{"compound": "Hf4ZrC5", "space_group": "R-3m", "system": "B substituting for C (site 1 of 3), 20% B", "method": "PBE", "electronic DOS in a window of about ±0.4 eV centered on the Fermi energy [states/eV per atom]": 0.178}
{"compound": "Al4P2AsSb", "space_group": "R3m", "system": "(11-20) surface, 10.1 Å film", "method": "PBEsol+D3(BJ)", "calculated smallest direct gap [eV]": 0.777}
{"compound": "TaNbWSe5S", "space_group": "Cm", "method": "PBE+D3(BJ)", "remark": "doubtful: the average over energy may be far from the value at the Fermi level itself, and can even change the other way", "electronic DOS in a window of about ±0.4 eV centered on the Fermi energy [states/eV per atom]": 0.383}
{"compound": "tungsten disulfide (WS2)", "space_group": "P63/mmc", "system": "atomically thin sheet, 1 layer", "measured": "WS2 (R3m): electron affinity = 3.62 eV (film, 1 layer, inverse photoemission with UPS)", "method": "PBE", "E_vac − E_CBM [eV]": 3.77}
{"compound": "δ-Al3Pd2(0001)", "system": "5.2 Å film", "method": "LDA", "remark": "doubtful: it includes the strain energy of another functional's geometry", "surface energy γ [J m-2]": 1.57}
{"compound": "oP10-chromium tetraboride(010)", "system": "10.9 Å film", "method": "PBEsol", "WF [eV]": 5.95}
{"compound": "Ni2B", "space_group": "I4/mcm", "measured": "volume = 8.82 Å³/atom (diffraction)", "method": "MACE-MPA-0 (machine-learned potential)", "volume [Å³/atom]": 8.8}
{"compound": "silver (Ag)", "space_group": "R-3m", "system": "(0001)-oriented surface, 14.6 Å film", "measured": "Ag (Fm-3m): mean surface energy = 1.1 J/m² (at the melting point)", "method": "r2SCAN", "remark": "doubtful: it includes the strain energy of another functional's geometry", "surface energy γ [J m-2]": 0.90}
{"compound": "yttrium niobate (YNbO4)", "space_group": "P2/c", "method": "MACE-MPA-0 (machine-learned potential)", "Hill shear modulus [GPa]": 59.64, "VRH-averaged elastic modulus E [GPa]": 157.0, "Hill-averaged Poisson ratio": 0.317, "polycrystalline longitudinal sound velocity [km s⁻¹]": 6.447, "transverse elastic wave velocity in the polycrystal [km s⁻¹]": 3.341, "Debye temperature from elastic constants [K]": 476.8}
{"compound": "Sc2GeSiO7", "space_group": "Cm", "method": "SevenNet-0 (machine-learned potential)", "heat of formation [eV atom⁻¹]": -2.89}
{"compound": "Al4NiRu3", "space_group": "Im-3m", "system": "Pt(Ni) center, 1 in 4", "method": "PBEsol", "remark": "doubtful", "electronic DOS in a window of about ±0.4 eV centered on the Fermi energy [states/eV per atom]": 0.517}
{"compound": "ReAg2Cl6", "space_group": "R-3", "system": "sheet, 2 layers", "method": "r2SCAN+rVV10", "largest local spin magnetic moment μ_spin [μ_B]": 2.455}
{"compound": "cubic rubidium cadmium fluoride", "space_group": "Pm-3m", "system": "Sr(Rb) center, 1 in 8", "method": "BLYP+D3", "remark": "doubtful", "ΔE_sub [eV]": -0.66}
{"compound": "MgO3Pb(11-20)", "space_group": "R3c", "system": "5.4 Å film", "method": "LDA", "calculated bandgap energy [eV]": 0.65}
{"compound": "Ge3Si3N8", "space_group": "R-3m", "system": "neutral Si-on-Ge antisite, 28-atom cell", "method": "r2SCAN", "mean outward NN displacement Δr around the defect [angstrom]": -0.061, "maximum host-atom displacement [angstrom]": 0.065}
{"compound": "InSSbTe2", "space_group": "R3m", "system": "atomically thin sheet, 2 layers", "method": "LDA", "remark": "doubtful", "WF [eV]": 5.79}
{"compound": "AlIn3P4(11-20)", "space_group": "P3m1", "system": "6.1 Å film", "method": "PBEsol", "ionisation energy [eV]": 5.56}
{"compound": "Al4As2Ga3InP6", "space_group": "Cm", "method": "mBJ", "hole effective mass m_h* harmonically averaged over directions [m0]": 0.331}
{"compound": "beta-molybdenum digermanide(001)", "space_group": "I4/mmm", "system": "8.2 Å film", "method": "PBE", "electronic DOS in a window of about ±0.2 eV centered on the Fermi energy [states/eV per atom]": 0.690}
{"compound": "L10 NiFe", "space_group": "P4/mmm", "system": "(101) surface, 8.1 Å film", "method": "EAM (force field)", "surface energy γ [J m-2]": 1.76}
{"compound": "AlInO2", "space_group": "P63/mmc", "system": "Pt(In) center, 1 in 8", "method": "PBEsol", "remark": "doubtful", "total magnetic moment per cell [μ_B]": 0.250, "largest local spin magnetic moment μ_spin [μ_B]": 0.009}
{"compound": "CoAu3Cu2Sn6", "space_group": "P-3m1", "system": "(10-10) surface, 3.6 Å film", "method": "r2SCAN", "electronic DOS in a window of about ±0.2 eV centered on the Fermi energy [states/eV per atom]": 0.559}
{"compound": "S4Sc2Zn", "space_group": "Fd-3m", "system": "Sc(i)^{0} center, 28-atom cell", "method": "PBE", "remark": "doubtful", "total magnetic moment per cell [μ_B]": 0.226, "largest local spin magnetic moment μ_spin [μ_B]": 0.038}
{"compound": "NaPb(110)", "space_group": "P4/mmm", "system": "4.8 Å film", "method": "PBEsol", "electronic DOS in a window of about ±0.2 eV centered on the Fermi energy [states/eV per atom]": 0.758}